NH4SbCl6 (C2/c): theory against experiment

Volume: calculated: r²SCAN+rVV10 18.1 Å³/atom; r²SCAN+D4 18.51 Å³/atom | expt.: 18.47 Å³/atom (diffraction)